First-principles data

Hg3 Mn1 Se4 (#111) was studied in PBEsol, where its calculated band gap equals 0.00 eV.

Bi1 In2 O6 Sb1 (#31) (under uniaxial strain of +1% in the [001] direction) was studied in DD-RSH-CAM+SOC, where its calculated band gap equals 3.45 eV.

Ag1 Ba1 S2 Sc1 Se1 (#63) was studied in LDA, where its calculated band gap equals 0.98 eV.

Al1 Co1 Ru1 (#63) was studied in PBEsol+DMFT, where its calculated band gap equals 0.00 eV.

LuMoN3 (Ama2) was studied in PBEsol, where its calculated band gap equals 0.90 eV.

Within HISS, La2 Li1 Nb1 O6 (#14) (-1% biaxial strain parallel to (001)) is found to have a calculated band gap of 5.91 eV.

Within HSE06, MoN (P63/mmc) (+1.2% biaxial strain in the (11-20) plane) is found to have a calculated band gap of 0.00 eV. When unstrained MoN (hexagonal, ordered, P63mc) is measured, the band gap is 0 eV (a metal, no gap).

Al1 P1 Se1 Zn1 (#160) (+0.8% biaxial strain parallel to (0001)) was studied in HSE06, where its calculated band gap equals 2.94 eV.

Bi2 O6 Sn1 Sr1 (#146) (under 4 GPa) was studied in LDA, where its calculated band gap equals 2.92 eV.

Within r2SCAN, C1 N1 Nb1 Zr1 (#25) is found to have a calculated band gap of 0.00 eV.

Within HSE06, Br2 K2 O1 Rb2 (#139) is found to have a calculated band gap of 2.14 eV.

Al1 Ba2 Ga1 (#160) was studied in HSE06, where its calculated band gap equals 0.00 eV.

Within HSE06, rutile SnO2 (+2.4% biaxial strain parallel to (110)) is found to have a calculated band gap of 2.35 eV. In experiments on unstrained SnO2 (P42/mnm), the band gap is 3.6 eV (bulk).

Within r2SCAN, AuCu3Zn4 (P4/mmm) (+3% shear strain between [100] and [001]) is found to have a calculated band gap of 0.00 eV.

Within ωB97X, Al3BP3As (Pmm2) is found to have a calculated band gap of 5.93 eV.

Within DD-RSH-CAM, CsAgBr2 (R-3m) is found to have a calculated band gap of 5.09 eV.

Cd1 Mg5 Sn2 Zn4 (#139) (+0.8% biaxial strain parallel to (001)) was studied in PBEsol, where its calculated band gap equals 0.00 eV.

Within PBE0-1/3, Hg3 Te4 Zn1 (#6) (under uniaxial strain of -2.4% in the [100] direction) is found to have a calculated band gap of 1.63 eV.

Within HISS, RbAu3Si (R3m) (+1.5% biaxial strain in the (11-20) plane) is found to have a calculated band gap of 0.24 eV.

Hf2 Ni1 Sn3 (#166) (using the Hf2NiAl3 cell parameters) was studied in PBEsol, where its calculated band gap equals 0.00 eV.

Within HSE06, Y3Ru2Cu (P4/mmm) is found to have a calculated band gap of 0.00 eV.

Within HSE06, Fe1 Hf1 In1 Ir1 (#216) (-2.4% biaxial strain parallel to (110)) (remark: doubtful) is found to have a calculated band gap of 0.55 eV.

Within optB86b-vdW, kawazulite (Bi2Te2Se) (under uniaxial strain of +3% in the [1-100] direction) is found to have a calculated band gap of 0.00 eV. When unstrained Bi2Te2Se (kawazulite, rhombohedral tetradymite-type, R-3m) is measured, the band gap is 0.28 eV (295 K, infrared transmission).

Within MS-B86bl, Cu1 In1 Ti1 Zn1 (#47) is found to have a calculated band gap of 0.00 eV.